Benchmark for Yb3SnO (Pm-3m)

Volume
- calculated, LAK: 21.5 Å³/atom
- calculated, SevenNet-l3i5 (machine-learned potential): 21.72 Å³/atom
- calculated, r2SCAN+rVV10: 21.16 Å³/atom
- calculated, PBE: 22.12 Å³/atom
- calculated, PBEsol: 20.22 Å³/atom
- lab: 22.63 Å³/atom (diffraction)

Lattice constant a
- calculated, PBEsol: 4.658 Å
- lab: 4.837 Å (diffraction)